- 1T-NiTe2 in P-3m1, (10-10) surface, 16.6 Å film: PBE E_vac − E_F 4.72 eV [experiment: NiTe2 (P-3m1): work function = 4.5 eV (single crystal, (0001) face, 300 K, low-energy cutoff in two-photon photoemission)]
- Al, (111)-oriented film, t ≈ 9 Å, outermost Al atoms replaced with In: PBEsol+SOC E_vac − E_F 3.84 eV